Computed values

When a sheet of ZrTe2 is calculated with DFT-PBEsol, the DOS within ~0.2 eV of E_F is 0.339 states/eV per atom.

We ran DFT (LDA) on CoPt7Ni6 (space group C2/m) (remark: doubtful) and found that its magnetic moment is 0.47 Bohr magnetons per atom.

We ran PBE+D3(BJ) on MoVS4 (space group P-6m2) and found that its magnetic moment is 0.13 Bohr magnetons per atom.

When RhPtAl2 (space group P4/mmm, tetragonal) (biaxially strained by -0.75% in the (001) plane) is calculated with PW91, the volume per atom is 14.1 A^3/atom.

We ran DFT-PBEsol on SrZr3O6 (space group P4/mmm, tetragonal) and found that its density is 5.544 g/cm³, its mean NN distance is 2.200 angstrom, its length of lattice vector a is 4.092 angstrom, its lattice parameter c is 8.181 angstrom and its average distance from the Zr site to the atoms in its nearest-neighbour shell is 2.442 angstrom.

We ran DFT (LDA) on ordered Si2.5Ge0.5N4 (space group Cc, monoclinic) and found that its hole effective mass (harmonic mean over directions) is 1.391 mₑ.

We ran DFT-PBE on AgScPBr (space group R3m, rhombohedral) (in the KScPBr lattice) and found that its mean NN distance is 2.618 angstrom and its Ag-site bond length averaged over the 6 nearest neighbours is 2.789 angstrom.

When CuAu-ordered GaP0.5As0.5 (space group P-4m2, tetragonal) is calculated with MACE-MPA-0 (machine-learned potential), the volume per atom is 22.2 A^3/atom.

Experimentally, CaCl2 (Pnnm) has a band gap of 10.5 eV (single crystal, XPS and quantum yield). When CaCl2 (space group Fm-3m, cubic) is calculated with hybrid DFT (HSE06), the theoretical band gap is 6.29 eV.

Measurements on LaCo2P2 (I4/mmm) find a net moment of 0.184 μB/atom (at 2 K, from Arrott plots of the magnetisation, on a single crystal). We ran DFT (r2SCAN) on ThCr2Si2-type LaCo2P2 (space group I4/mmm, tetragonal) ((001)-layered antiferromagnetic order) and found that its magnetic moment is 0.00 Bohr magnetons per atom.

In the lab, V (Im-3m) shows a bulk modulus of 162 GPa. When bcc V is calculated with DFT (LDA), the bulk modulus is 210 GPa.

We ran PBE+D4 on CdZnO2 (space group P3m1) and found that its wavenumber of the lowest-lying optical phonon at the Brillouin zone centre (negative if imaginary) is 62.65 1/cm.

We ran PET-MAD-S 1.6 (machine-learned potential) on MgCuNCl (space group I-4m2, tetragonal) (remark: without LO-TO splitting) and found that its highest optical phonon frequency at Γ is 633 1/cm.

Experiment gives SiO2 (Fd-3m) a volume of 15.04 Å³/atom (diffraction). When ideal β-cristobalite SiO2 is calculated with non-SCC DFTB (tight binding), the volume per atom is 16.2 A^3/atom.

We ran DFT (LDA) on ordered Mg0.5Zn0.5O (space group P4/mmm, tetragonal) (biaxially strained by +0.75% in the (001) plane) and found that its volume per atom is 9.5 A^3/atom.

We ran DFT-PBE on Sc2BiAlO6 (space group R3, rhombohedral) and found that its density is 5.911 g/cm³, its mean NN distance is 2.027 angstrom, its length of lattice vector a is 5.432 angstrom, its lattice parameter c is 13.91 angstrom and its Bi-site bond length averaged over the 6 nearest neighbours is 2.403 angstrom.